ScYAlN<sub>3</sub>(11-20) slab (space group P3m1, #156), 4.7 Å thick film
functional: PBEsol
ionization energy: 3.45 eV

Sn2CGe (space group Pmn21), (100) surface, 7.8 Å film
functional: PBEsol
ionization energy: 4.47 eV

thortveitite (scandium disilicate) (space group C2/m, #12), (110) surface, 10.1 Å thick film
functional: LDA
ionization energy: 7.54 eV

Re3Te2Se2Br (space group P-1), sheet, 1 layer
functional: HSE06@PBE
ionization energy: 6.08 eV

ordered GeS<sub>0.5</sub>Se<sub>0.5</sub> (space group P2<sub>1</sub>/m, #11), nanosheet, 1-layer-thick film
functional: LDA
ionization energy: 4.89 eV
lab value: GeS0.5Se0.5 (alloy, Pnma): ionisation energy 5.6 eV (XPS)

Hg2ZnTe3 (space group Imm2), (010) surface, 13.8 Å film
functional: HSE06
ionization energy: 5.40 eV

SnGe<sub>4</sub>Si(100) slab (space group Imm2, #44), film thickness: 8.2 Å, termination: H
functional: PBE
ionization energy: 4.45 eV

NaLaO<sub>2</sub> (sodium lanthanum oxide) (space group I4<sub>1</sub>/amd, #141), (110) surface, 10.2 Å thick film
functional: PBE+rVV10L
ionization energy: 3.59 eV

alpha-Hg2MoO4 (space group C2/c), sheet, 1 layer
functional: r2SCAN+rVV10
ionization energy: 7.31 eV

ordered Hg<sub>0.5</sub>Zn<sub>0.5</sub>S(11-20) slab (space group P3m1, #156), 3.9 Å thick film
functional: PBE
ionization energy: 6.08 eV

AgCl (silver(I) chloride), (001)-oriented film, thickness ≈ 11 Å, Li substituted for the outermost Ag
functional: r2SCAN+rVV10
ionization energy: 5.50 eV

HfSiO<sub>4</sub> (hafnium orthosilicate) (space group I4<sub>1</sub>/amd, #141), (110) surface, 9.4 Å thick film
functional: HSE06@PBE
ionization energy: 9.17 eV

Cu2InAlO4 (space group P-3m1), (11-20) surface, 4.7 Å film
functional: PBE+U+D3(BJ)
ionization energy: 4.79 eV

ordered Hf<sub>0.5</sub>Ti<sub>0.5</sub>O<sub>2</sub>(010) slab (space group P2<sub>1</sub>/m, #11), 7.7 Å thick film
functional: PBEsol
ionization energy: 7.45 eV

ordered Sn<sub>0.5</sub>Si<sub>0.5</sub>O<sub>2</sub>(010) slab (space group Cmmm, #65), 16.1 Å thick film
functional: PBE
ionization energy: 6.96 eV

RbFeS<sub>2</sub>(001) slab (space group C2/c, #15), 4.8 Å thick film
functional: HSE06
remark: doubtful: this k-mesh is coarse for a metal
ionization energy: 5.05 eV